Simulation summary

monoclinic ordered Zr<sub>0.5</sub>Ti<sub>0.5</sub>CoSi<sub>2</sub> (#6), biaxial ε<sub>∥</sub> = +2%, (100) plane by CHGNet 0.3.0 (machine-learned potential) → volume per atom 13.7 Å^3/atom
trigonal ordered MoS<sub>1.5</sub>Se<sub>0.5</sub> (#156), +2.4% [11-20] uniaxial strain by GFN1-xTB (tight binding) (remark: doubtful: it relaxed to a cell whose proportions differ from the given one's by over 8%) → volume per atom 18.7 Å^3/atom
rhombohedral Li<sub>2</sub>O<sub>6</sub>SnTe (#146) by MACE-MPA-0+D3(BJ) (machine-learned potential) → volume per atom 10.5 Å^3/atom; vs measured: Li2O6SnTe (Pnn2): volume = 10.89 Å³/atom (diffraction)
monoclinic Ni<sub>3</sub>Sb<sub>2</sub>Sn<sub>2</sub> (#8), biaxial ε<sub>∥</sub> = +1%, (001) plane by DFT-LDA → volume per atom 17.5 Å^3/atom